Computed values

Experiment gives In0.5Ga0.5P (alloy, F-43m) an electron mass of 0.092 m_e (film, optically detected cyclotron resonance).
Q: What does mBJ give for CuAu-ordered In$_{0.5}$Ga$_{0.5}$P (P$\bar{4}$m2) (+1.2% biaxial strain in the (001) plane)?
A: The electron effective mass is 0.16 mₑ.

Q: What does TASK give for RbSeO$_{2}$F (P2$_{1}$/m) (remark: doubtful)?
A: The electron effective mass is 1.39 mₑ.

Task: estimate the PBEsol+D3(BJ) result for ordered In$_{0.75}$Ga$_{0.25}$Te$_{0.25}$Se$_{0.75}$ (R3m) (remark: doubtful: the gap is so narrow that the bands may be inverted).
Answer: electron effective mass 0.07 mₑ

Task: estimate the HLE16 result for C$_{16}$H$_{11}$N$_{3}$ (P$\bar{1}$) (at 1 GPa) (remark: doubtful).
Answer: electron effective mass 9.28 mₑ